Calculated properties

compound  symmetry  case  functional  remark  result  observed
SnInO4  I-4m2  -3.6% biaxial strain in the (110) plane  PET-OMat-S (machine-learned potential)  -  volume 14.7 Å³ per atom  -
AlSeF  P-1  -  optPBE-vdW  -  calculated band gap 2.93 eV  -
Ti2InN  P63/mmc  -  DFT (PBEsol)  -  volume 14.0 Å³ per atom  -
WMo2Se4Te2  P3m1  -  N12-SX  -  calculated band gap 0.90 eV  -
InGaS2Se  Cm  -  PET-OMat-S (machine-learned potential)  -  lowest optical phonon at the zone centre (negative if imaginary) 37.65 cm⁻¹  -
Nb3W4Mo  P4/mmm  -3% uniaxial strain along [110]  PET-OMat-S (machine-learned potential)  -  energy relative to the unstrained cell 9.882 meV/atom; uniaxial stress, positive in tension -6.403 GPa  -
Hf2Ir2Zn  P4/mbm  -  DFT-LDA  -  density of states within about 0.2 eV of the Fermi level 0.671 states/eV per atom  -
NbCo4Ti5  P4/mmm  on the lattice of NbCo4Al5  DFT (PBEsol)  -  calculated band gap 0.00 eV  -
Mg2LaTaO6  R-3  at 2.5 GPa  DD-RSH-CAM  -  onset of strong absorption (10 per μm) 7.227 eV; reflectance at 589 nm 9.260 %; refractive index at 589 nm 1.875; extinction coefficient at 589 nm 0.000; refractive index at 193 nm 2.287; extinction coefficient at 193 nm 0.000  -
Cs2CdTe2  Ibam  -  DFT (PBEsol)  -  volume 44.1 Å³ per atom  -
alpha-Fe2O3  R-3c  at 5 GPa  r2SCAN meta-GGA  doubtful: the run may have ended in a false, metastable or unconverged electronic or spin state  lattice constant a 4.761 Å; lattice constant c 13.07 Å; density 6.199 g/cm³; mean distance to the nearest neighbour 1.880 Å; shortest distance from O to its first shell of neighbours 1.880 Å; longest distance from O to its first shell of neighbours 1.947 Å  Fe2O3 (R-3c) at ambient pressure: density = 5.3 g/cm³ (native mineral); Fe2O3 (α, R-3c) at ambient pressure: a = 5.035, c = 13.749 Å (298 K)
MnIr3  Cmcm  -  PBEsol+DMFT  -  calculated band gap 0.00 eV  -
TiCrSb  Pnma  on the lattice of ZrCrSb  DFT (PBEsol)  -  net moment 0.00 μB per atom  -
TaNb3Mo3Al  R3  -  DFT (PBEsol)  -  density of states within about 0.2 eV of the Fermi level 0.600 states/eV per atom  -
InScGe2O7  C2  -  MACE-MPA-0+D3(BJ) (machine-learned potential)  -  energy of formation -2.30 eV per atom  -
LaAgO  P4/nmm  -  DFT-LDA  -  volume 19.9 Å³ per atom  -
CoNi4Si10  C2/m  -2% uniaxial strain along [001]  DFT (PBEsol)  -  volume 12.7 Å³ per atom  -
B4N3Sb  Amm2  -  HSE06 hybrid DFT  doubtful: it includes the strain energy of another functional's geometry  energy of formation -0.11 eV per atom  -
Mg3LiHg2  P4/mmm  -  PET-OMat-S (machine-learned potential)  -  lowest optical phonon at the zone centre (negative if imaginary) 39.53 cm⁻¹  -
LaGdNi4Ga2  P-6m2  -  PET-OMat-S (machine-learned potential)  -  shear modulus (Hill average) 33.58 GPa; Young's modulus (Hill average) 88.39 GPa; elastic constant C11 170.9 GPa; elastic constant C12 77.04 GPa; elastic constant C13 45.93 GPa; elastic constant C33 91.13 GPa  -
CuBiO2  P2_1/m  -  HSE06+D3(BJ)  doubtful: it includes the strain energy of another functional's geometry  energy of formation -0.86 eV per atom  -
strontium stannate  Imma  at 7.5 GPa  HSE06 hybrid DFT  -  volume 12.7 Å³ per atom  SrSnO3 (Pnma) at ambient pressure: volume = 13.07 Å³/atom (diffraction)
V2Bi5O12  C2/m  no spin  r2SCAN meta-GGA  -  volume 14.0 Å³ per atom  -
Be2SnPbBi4  I-4  -  r2SCAN meta-GGA  -  density of states within about 0.2 eV of the Fermi level 0.102 states/eV per atom  -
sodium hexafluorotitanate  P-31m  -  DFT (PBEsol)  -  volume 13.0 Å³ per atom  Na2TiF6 (P-3m1): volume = 13.93 Å³/atom (diffraction)
MnIrCoGe  F-43m  -  DFT (PBEsol)  -  elastic constant C12 207.0 GPa; elastic constant C44 110.8 GPa; largest spin moment on one atom 3.296 μB; Poisson's ratio (Hill average) 0.355; longitudinal speed of sound in a polycrystal 5.208 km/s; transverse speed of sound in a polycrystal 2.467 km/s  -
TiPt2S2Se4  P3m1  at 1 GPa  rVV10  -  density of states within about 0.2 eV of the Fermi level 0.326 states/eV per atom  -
CH8N4O4Te  P-1  +1% biaxial strain in the (100) plane  r2SCAN+rVV10  -  hole mass (harmonic mean over directions) 2.522 m_e; energy relative to the unstrained cell 0.083 meV/atom; mean in-plane stress, positive in tension 0.083 GPa  -
α-TiPt  -  +4.5% uniaxial strain along [010]  r2SCAN meta-GGA  -  density of states within about 0.2 eV of the Fermi level 1.018 states/eV per atom; mean Fermi velocity 2.839 10⁵ m/s; energy relative to the unstrained cell 26.56 meV/atom; uniaxial stress, positive in tension 10.78 GPa  -
C6H8N2O2  P2_1/c  at 8 GPa  r2SCAN+rVV10  -  hole mass (harmonic mean over directions) 1.702 m_e  -
ordered SnSe0.5Te0.5  -  nanosheet, +2.4% biaxial strain in its plane  r2SCAN-L  -  ionization potential 4.46 eV  -
MoSi4C5  R3m  +0.5% biaxial strain in the (0001) plane  r2SCAN meta-GGA  -  calculated band gap 0.00 eV  -